[DFT (r2SCAN)] PtNi5Si3 (platinum nickel silicide) (Amm2, no. 38), +2.4% biaxial strain in the (001) plane (remark: doubtful: it relaxed to a cell whose proportions differ from the given one's by over 8%): volume = 12.0 A^3/atom
[PET-MAD-S 1.6 (machine-learned potential)] HfTiTaN3 (P3m1): volume = 10.6 A^3/atom
[DFT-PBE] Lu-Ni compound LuNi5 (P6/mmm, no. 191), -1% uniaxial strain along [1-100]: volume = 13.3 A^3/atom [measured: unstrained LuNi5 (P6/mmm): volume 13.39 Å³/atom (diffraction)]
[PBE+D3(BJ)] ordered SnS0.5Se1.5 (C2/m, no. 12), -1% biaxial strain in the (100) plane: volume = 24.6 A^3/atom
[DFT (r2SCAN)] beta-WB (Cmcm), at 5 GPa: volume = 10.2 A^3/atom [measured: WB (I41/amd) at ambient pressure: volume 10.27 Å³/atom (diffraction)]
[DFT-PBEsol] Cd2TiSnO6 (cadmium titanium tin oxide) (R3, no. 146): volume = 12.4 A^3/atom
[DFT-PBEsol] MgTiO3 (magnesium titanium oxide) (C2/m, no. 12), +1.5% biaxial strain in the (001) plane: volume = 10.6 A^3/atom [measured: unstrained MgTiO3 (R-3): volume 10.25 Å³/atom (diffraction)]
[DFT-PBE] B4N2AsP (P1, no. 1), +2% uniaxial strain along [001]: volume = 10.4 A^3/atom
[DFT-PBEsol] InAgBr2 (R3m), at 3 GPa: volume = 27.9 A^3/atom
[r2SCAN+rVV10] PbCdTe2 (lead cadmium telluride) (Cm, no. 8): volume = 34.3 A^3/atom
[PET-OMat-S (machine-learned potential)] BAl4As3Sb2 (R3m): volume = 24.3 A^3/atom
[DFT (r2SCAN)] ordered Sc0.5Al0.5N (P3m1, no. 156), at 10 GPa: volume = 11.1 A^3/atom